We ran PBE on Ti₂SiN in R3̄m (+2.25% equibiaxial strain in (112̄0)) and found that its calculated bandgap energy is 0.00 eV. When kochkarite (PbBi4Te7) in P-3m1 is calculated with optB86b-vdW, the calculated bandgap energy is 0.32 eV. Experimentally, it has a band gap of 0.2 eV. We ran MACE-MPA-0 (machine-learned potential) on TiNb₃Li₄ in Im3̄m ((111) biaxial strain, ε∥ = -3%, ε⊥ = 0) and found that its min. optical phonon freq. at Γ (imag. as negative) is 50.17 cm-1. We ran MACE-MPA-0 (machine-learned potential) on PbAsO₃ in Fm3̄m and found that its min. optical phonon freq. at Γ (imag. as negative) is -167.4 cm-1. When chromium sesquioxide in R3̄c (+1% equibiaxial strain in (112̄0)) is calculated with PBEsol, the calculated bandgap energy is 1.37 eV. As measured, unstrained Cr2O3 (R-3c) has a band gap of 3.4 eV. When In₈Se₅S₃ in P3m1 (sheared by +2.25% between the [11̄00] and [112̄0] axes) is calculated with HSE06@PBE, the calculated smallest direct gap is 1.080 eV. We ran MS2 on yttrium orthoniobate in P4̄m2 and found that its calculated smallest direct gap is 2.280 eV. Experimentally, YNbO4 (monoclinic fergusonite, C2/c) has a band gap of 4.55 eV (powder, UV-vis diffuse reflectance). When TaCoCuAl in Pmm2 is calculated with PBEsol, the calculated bandgap energy is 0.00 eV.